Calculated properties

PBEsol gives In₃Ge (Fm-3m) a volume per atom of 24 Å³ per atom.
PBEsol gives Ga₂Al₂GeO₈ (C2/m) a harmonic average of the effective mass of holes over crystal directions of 2.806 mₑ.
r2SCAN predicts that a sheet of MnF2 has a largest local spin magnetic moment μ_spin of 4.621 Bohr magnetons.
In the lab, HfO2 (phase not stated) shows a band gap of 5.65 eV (indirect). LDA gives hafnium(IV) oxide (Pbcn) a calculated VBM–CBM gap of 4.5 eV.
LAK gives a sheet of BiOI (+2% uniaxial strain along a shortest lattice vector) an IP of 6.5 eV.
PBE gives Hf₂ZrTiN₄ (Cm) (-0.8% isotropic strain within the (001) plane) a D(E) averaged from about 0.2 eV below to about 0.2 eV above EF of 0.371 states/eV per atom, a strain energy per atom of 2.698 meV per atom and a mean in-plane stress σ∥ (positive = tensile) of -4.389 GPa.
PBE predicts that fluorite-type cobalt disilicide (+2% strain applied along the [111] axis) (remark: without LO-TO splitting) has a highest-frequency Γ mode without LO–TO splitting of 330 1/cm.
PBE gives ZrTiN₂ (P4/mmm) a frequency of the lowest Γ-point optical mode (negative values denote imaginary frequencies) of 216.1 1/cm.
PET-OMat-S (machine-learned potential) predicts that TiWCN (P3m1) (-3% axial strain along [0001] at fixed cross-section) has a strain energy per atom of 22.83 meV per atom and a stress along the uniaxial loading direction (positive for tension) of -24.29 GPa.
PBE predicts that InGa₆Sb₇ (R3m) (+2% axial strain along [11-20] at fixed cross-section) has a calculated VBM–CBM gap of 0.0 eV.
PBE predicts that ScIn2AlO6 (R3) (+1% uniaxial strain along [0001]) has a calculated VBM–CBM gap of 2.2 eV.
SCAN gives SeMoO6 (P4/mmm) (at 2.5 GPa) a D(E) averaged from about 0.2 eV below to about 0.2 eV above EF of 0.388 states/eV per atom.
r2SCAN predicts that NbSbI (R3m) has a D(E) averaged from about 0.2 eV below to about 0.2 eV above EF of 0.960 states/eV per atom and a mean carrier speed at the Fermi energy of 2.743 10⁵ m/s.
r2SCAN gives HfTi₅C₃N₃ (Cm) (+3.6% isotropic strain within the (100) plane) a volume per atom of 11 Å³ per atom.
Experiment gives InGaO3 (P63/mmc) a volume of 11.42 Å³/atom (diffraction). LDA gives InGaO₃ (R3c) a volume per atom of 11 Å³ per atom.
r2SCAN+rVV10 predicts that a sheet of W₂SSe₃ (remark: doubtful) has an IP of 5.3 eV.